First-principles data

Compound; Symmetry; Case; Method; Volume [Å³/atom]; observed
CuInTe2; R3m; +0.8% biaxial strain in the (0001) plane; PET-OMAD-S (machine-learned potential); 29.9; unstrained CuInTe2 (I-42d): volume = 29.33 Å³/atom (diffraction)
SnSi4Ge5; No. 8; biaxially strained by +2.4% in the (010) plane; PBE; 24.3; -
Sc6InSnC2 (scandium indium tin carbide); No. 225; uniaxial strain ∥ [110]: -1%; MACE-MPA-0 (machine-learned potential); 18.5; -
InGaAl2Sb4 (indium gallium aluminum antimonide); No. 156; biaxially strained by -1% in the (0001) plane; PET-MAD-S 1.6 (machine-learned potential); 30.2; -
Au; No. 225; P = 2.5 GPa; r2SCAN; 17.3; Au (Fm-3m) at ambient pressure: volume = 16.88 Å³/atom (293 K, diffraction)
WC-type NbN; No. 187; -; revTPSS; 10.8; volume = 10.44 Å³/atom (diffraction)
TiSi4C5; No. 119; -; r2SCAN; 10.9; -
CsSnI2Br perovskite; No. 123; uniaxial strain ∥ [100]: +0.75%; PBEsol; 44.2; -
rhombohedral BiAlO3; -; -; PBE; 11.5; -
HfZr2Ti2N5; R-3m; -0.8% biaxial strain in the (0001) plane; PBEsol; 10.6; -
Ge5Si7; Cm; +0.5% biaxial strain in the (001) plane; MACE-MPA-0 (machine-learned potential); 21.6; -
Ga2ScAlO6 (gallium scandium aluminum oxide); No. 146; R3-type order, 100% pairs of dissimilar atoms; SevenNet-0 (machine-learned potential); 10.2; -
rutile ZnF2; -; uniaxial strain ∥ [100]: +0.8%; PBEsol; 11.7; unstrained ZnF2 (P42/mnm): volume = 11.55 Å³/atom (diffraction)
CaCo2Ge2 (calcium cobalt germanide); No. 139; -; PBE; 16.5; -
NbW intermetallic; No. 221; -; LDA; 16.2; -
Cu2NF; P-4m2; -; SevenNet-0 (machine-learned potential); 11.9; -